With PBEsol+DMFT at 1200 K with a fixed double counting, we obtain for Fe2RhSi (F-43m, No. 216) (double counting: fixed, kelvin: 1200) a smaller of the magnetic-ion shares of the valence and conduction band edge states in DMFT, taken as 0 when no gap exists or a wide band sets it of 0.0 %. With r²SCAN+U, we obtain for LiMn2InO4 (Cmmm, No. 65) a formation enthalpy of -2.0 eV/atom. With DFT (r2SCAN), we obtain for La2CoGaO6 (R-3, No. 148) a density ρ of 7.35 g/cm³ and a cohesive energy of 6.01 eV/atom. In the lab, YSn3 (Pm-3m) shows a formation enthalpy of -209.2 kJ/mol (calorimetry). With DFT (r2SCAN), we obtain for YSn3 (Amm2, No. 38) a formation enthalpy of -0.4 eV/atom.